DFT results

Task: estimate the HSE06@PBE result for the (11-20) facet of Al2GaInP4 (P3m1, No. 156) (5.9 Å film).
Answer: calculated band gap 1.84 eV

Q: What does HSE06@PBE give for the InAlS<sub>3</sub>(10-10) surface (R-3) (7.3 Å film)?
A: The calculated band gap is 2.42 eV.

Q: What does r2SCAN+D3(BJ) give for Mg2Ag4SiGeTe8 (C2)?
A: The calculated band gap is 0.68 eV.

Task: estimate the WC result for the MgZn<sub>2</sub>Te<sub>3</sub>(100) surface (Imm2) (6.5 Å film).
Answer: calculated band gap 1.86 eV

Task: estimate the HSE03 result for a (10-10) slab of thallium bismuth ditelluride (TlBiTe<sub>2</sub>) (R-3m) (6.6 Å film) (remark: doubtful: the step to a band edge, which was taken from another method's bands, may not hold here).
Answer: calculated band gap 0.29 eV

Q: What does rev-vdW-DF2 give for an ultrathin sheet of α-germanium(II) sulfide (3 layers)?
A: The calculated band gap is 1.33 eV.
In experiments on GeS (Pnma), the band gap is 1.6 eV (nanostructure, 60 layers, absorption edge).

Task: estimate the PW91 result for BaMg<sub>4</sub>Y (P-6m2).
Answer: calculated band gap 0.00 eV

Q: What does optB86b-vdW give for the CuAl2-type iron hemiboride(101) surface (6.4 Å film)?
A: The calculated band gap is 0.00 eV.
In the lab, bulk Fe2B (I4/mcm) shows a band gap of 0 eV (a metal, no gap).

Q: What does GGA-PBE give for tellurium (Te) (C2)?
A: The calculated band gap is 0.15 eV.
As measured, Te (trigonal) has a band gap of 0.33 eV (thermal gap).

Q: What does optB88-vdW give for the zincblende carborundum(110) surface (6.2 Å film, hydrogen-capped) (remark: doubtful)?
A: The calculated band gap is 1.31 eV.
Experimentally, bulk SiC (β (cubic, 3C), F-43m) has a band gap of 2.3 eV.

Q: What does GGA-PBEsol give for the Mn<sub>2</sub>RuPtP<sub>2</sub>(100) surface (Pmn2<sub>1</sub>) (7.3 Å film)?
A: The calculated band gap is 0.00 eV.

Task: estimate the LDA result for the GaAlN<sub>2</sub>(11-20) surface (P3m1) (9.5 Å film).
Answer: calculated band gap 2.19 eV

Task: estimate the GGA-PBE result for WCrN2 (R3).
Answer: calculated band gap 0.00 eV

Q: What does HSE06@PBE give for SrCaZr<sub>2</sub>Nb<sub>4</sub>O<sub>16</sub> (C2)?
A: The calculated band gap is 5.15 eV.

Task: estimate the LDA result for ScInN<sub>2</sub> (P4/mmm).
Answer: calculated band gap 0.54 eV

Task: estimate the GGA-PBE result for the (100) surface of ZrTiO4 (Pmma) (3.9 Å film).
Answer: calculated band gap 2.85 eV
Experimentally, bulk ZrTiO4 (alloy, Pbcn) has a band gap of 3.65 eV (diffuse reflectance at room temperature).

Q: What does PBE+D3 give for the phenacite-type trigermanium tetranitride(0001) surface (7.7 Å film)?
A: The calculated band gap is 0.79 eV.

Task: estimate the PBEsol+D3 result for orthorhombic indium(II) sulfide.
Answer: calculated band gap 0.49 eV
Experimentally, it has a band gap of 2.07 eV (β, orthorhombic, indirect).

Q: What does PBE0@PBE give for HfGe2N4 (Fd-3m)?
A: The calculated band gap is 4.11 eV.

Q: What does PBE+D3(BJ) give for the Al<sub>5</sub>AsSb<sub>4</sub>(11-20) surface (R3m) (4.3 Å film)?
A: The calculated band gap is 1.54 eV.

Task: estimate the LDA result for In<sub>3</sub>Ga<sub>2</sub>N<sub>2</sub>As<sub>3</sub> (Cm).
Answer: calculated band gap 0.00 eV

Task: estimate the GGA-PBEsol result for a (10-10)-oriented film of titanium (Ti) (about 10 Å thick, with Nb for the outermost Ti).
Answer: calculated band gap 0.00 eV

Q: What does HSE06@PBE give for Cd<sub>4</sub>SeTe<sub>3</sub> (Cm)?
A: The calculated band gap is 1.04 eV.

Task: estimate the GGA-PBEsol result for Nb<sub>2</sub>Cd<sub>3</sub>P<sub>4</sub> (P-43m).
Answer: calculated band gap 0.00 eV

Q: What does GGA-PBE give for the (010) surface of BaPd2SbBi (Pmm2) (7.3 Å film)?
A: The calculated band gap is 0.00 eV.

Task: estimate the HSE06@PBE result for an ultrathin sheet of WTeS (C2/m) (2 layers).
Answer: calculated band gap 1.41 eV

Task: estimate the GGA-PBEsol result for the FeB-type YNi(001) surface (5.4 Å film).
Answer: calculated band gap 0.00 eV

Q: What does HSE06@PBE give for the PbSnSSe(11-20) surface (R3m) (8.4 Å film)?
A: The calculated band gap is 1.40 eV.

Task: estimate the HSE06@PBE result for Li<sub>2</sub>TaNbO<sub>6</sub> (Amm2).
Answer: calculated band gap 5.35 eV

Q: What does r2SCAN+rVV10 give for HfZrGe<sub>2</sub>O<sub>8</sub> (I-4m2)?
A: The calculated band gap is 4.57 eV.

Q: What does HSE06@PBE give for a (110)-oriented film of cadmium monosulfide (CdS) (about 15 Å thick, with Se for the outermost S)?
A: The calculated band gap is 2.01 eV.

Task: estimate the PBE0@PBE result for an ultrathin sheet of W<sub>2</sub>S<sub>3</sub>Se (P2/m) (2 layers).
Answer: calculated band gap 2.49 eV